crystal; space group; system; theory; remark; result; lab value
Ga3AlN3P; P3m1; -0.75% biaxial strain in the (0001) plane; GGA-PBE; -; average volume per atom 13.5 A^3/atom; -
magnesite (MgCO3); -; (0001) biaxial strain, ε = +1%; optB88-vdW; -; "E_strain 1.700 meV per atom; average in-plane normal stress (+ tensile, − compressive) 2.799 GPa"; -
BaLa2TiO6 (barium lanthanum titanium oxide); R32; P = 4 GPa; GGA-PBE; -; calculated minimum direct band gap 2.250 eV; -
intermetallic HfV; Pm-3m; -; vdW-DF-cx; not the ground state; net magnetic moment μ 1.02 Bohr magnetons per atom; -
RbBe2BO3F2; R32; on the lattice of CsBe2BO3F2; LDA; -; calculated minimum direct band gap 5.121 eV; unstrained RbBe2BO3F2 (R32): optical gap 7.75 eV (UV absorption edge)
Ge3Si3N8; R3; -; PET-OMat-S (machine-learned potential); -; average volume per atom 10.7 A^3/atom; -
PtCu5Al2; R-3m; -; EAM (force field); -; "elastic modulus C44 26.48 GPa; Poisson's ratio (Hill) 0.379; polycrystalline P-wave velocity 3.813 km/s; transverse acoustic velocity v_T in polycrystalline form 1.684 km/s; Debye temperature from elastic wave velocities 241.3 K"; -
HfWO5; I4mm; -; GGA-PBE; doubtful; harmonic average of the effective mass of holes over crystal directions 1.568 mₑ; -
zinc-blende ZnS; F-43m; +0.5% uniaxial strain along [110]; PBE+D3(BJ); -; calculated minimum direct band gap 2.148 eV; unstrained ZnS (β, F-43m): band gap 3.6 eV (0 K)
W3MoO12; P4; -0.5% biaxial strain in the (001) plane; GGA-PBEsol; -; average volume per atom 13.4 A^3/atom; -
MoReS2Te2; P3m1; (0001) biaxial strain, ε = +0.5%; PBE+D3(BJ); -; average volume per atom 20.3 A^3/atom; -
MgCdZn2O4; C2; C2 order; PBE+D3(BJ); -; calculated band gap 0.97 eV; -